DFT results

Formula & Symmetry & System & Method & Remark & Atomic volume [A^3/atom] & measured \\
\hline
Ga$_{4}$SeS$_{3}$ & Cm & - & r2SCAN+rVV10+SOC & - & 22 & - \\
Sb$_{4}$S$_{5}$Te & C2/m & - & DFT-PBEsol & - & 33 & - \\
Cd$_{7}$Se$_{3}$Te$_{4}$ & R3m & - & HISS & - & 32 & - \\
Sr$_{2}$AgAuNi$_{2}$Si$_{4}$ & C222 & - & HSEsol & - & 18 & - \\
SnGeSTe & R3m & +1.6% biaxial strain in the (0001) plane & DFT-r2SCAN & - & 27 & - \\
PdAu$_{7}$ & Fm$\bar{3}$m & - & MS-PBEl & - & 17 & - \\
Hf$_{2}$NbRh$_{6}$Zn$_{3}$ & Immm & - & DFT-r2SCAN & - & 15 & - \\
ScCo$_{2}$Pb & Fm$\bar{3}$m & - & HSE03 & doubtful & 17 & - \\
InAl$_{3}$P$_{4}$ & Pmm2 & - & GFN1-xTB (tight binding) & - & 23 & - \\
MgScCoNi$_{3}$ & R3m & - & r2SCAN+rVV10 & - & 13 & - \\
Hg$_{3}$ZnS$_{2}$Te$_{2}$ & Amm2 & - & DFT (LDA) & - & 27 & - \\
GaAlSb$_{2}$ & P3m1 & +1% uniaxial strain along [0001] & WC & - & 30 & - \\
MgZnO2 & Pmn21 & +1.6% biaxial strain in the (001) plane & rigid-ion Morse (force field) & - & 12 & - \\
Si$_{2}$GeC & Cm & - & DFT-PBEsol & - & 13 & - \\
Co$_{2}$CdGe$_{2}$ & P$\bar{3}$m1 & - & DFT-r2SCAN & - & 15 & - \\
vanadium metal (V) & Im$\bar{3}$m & - & DFT-HSE06 & - & 13 & volume = 13.94 Å³/atom (diffraction) \\